First-principles data

Formula; Symmetry; System; measured; Functional; Remark; Result
tetragonal KBaSb; P4/nmm; -; -; AM05; -; formation enthalpy -0.74 eV atom⁻¹
TiPtSi; P-62m; -; -; HSEsol; doubtful: it includes the strain energy of another functional's geometry; energy difference ΔE with respect to the Pnma phase 56.88 meV atom⁻¹
monoclinic Co2Ni4Pt3; C2/m; -; -; PBEsol+SOC; -; net magnetization 0.79 μ_B/atom
tetragonal aluminum antimonate; I-4; -; -; HSE06@PBE; -; theoretical band gap 5.03 eV
Heusler Co2MnGa; Fm-3m; +1% biaxial strain in the (111) plane; unstrained Co2MnGa (cubic Heusler, Fm-3m): saturation moment per atom 1.01 μB; PBEsol; -; net magnetization 1.02 μ_B/atom
monoclinic ordered Cs0.4Li0.6I; C2/m; -; -; PBEsol; -; "shortest Li–X distance (X in the first shell) 2.696 Å; maximum distance from Li to its first-shell neighbors 3.092 Å"
rhombohedral PbSnSSe; R3m; (0001)-plane biaxial strain: +2.4%; -; LDA; -; volume per atom 25.6 Å³/atom
tetragonal ZrCoNiSi2; I-4m2; under uniaxial strain of -2% in the [001] direction; -; OFR2; -; "electronic density of states near the Fermi level (within about 0.2 eV) 0.477 states/eV per atom; spin polarization near E_F 2.54 %; maximum site-projected spin moment 0.719 Bohr magnetons; energy relative to the unstrained structure 3.258 meV atom⁻¹; uniaxial stress (tension positive) -4.367 GPa"
rhombohedral Sr2MgAl; R3m; -; -; HSE06; -; lowest optical-branch frequency at the BZ center (negative for an imaginary mode) 80.65 cm-1
cubic Cu7Ga; Fm-3m; -; -; r²SCAN+SOC; -; formation enthalpy -0.05 eV atom⁻¹
orthorhombic Ba2Cu3S5; Cmmm; biaxially strained by +3% in the (001) plane, cell otherwise fixed; -; PBEsol; -; "electronic density of states near the Fermi level (within about 0.2 eV) 0.394 states/eV per atom; energy relative to the unstrained structure 22.97 meV atom⁻¹; ⟨σ_∥⟩ (tension positive) 4.909 GPa"
orthorhombic ordered Mg0.5Hg0.5S; Pmc2_1; -; -; HSE06; -; formation enthalpy -0.88 eV atom⁻¹
AgAcPH; P4/nmm; +2.4% shear strain between [100] and [001]; -; PBEsol; -; theoretical band gap 0.00 eV
trigonal YSc2S3; P-3m1; -; -; r2SCAN; -; formation enthalpy -2.19 eV atom⁻¹
BaPtGe3; I4mm; -; volume 21.31 Å³/atom (293 K, diffraction); LDA; -; volume per atom 20.6 Å³/atom
trigonal NaInSe2; P-3m1; (0001)-plane biaxial strain: -3%; unstrained NaInSe2 (R-3m): volume 23.79 Å³/atom (diffraction); r²SCAN+rVV10; -; volume per atom 22.7 Å³/atom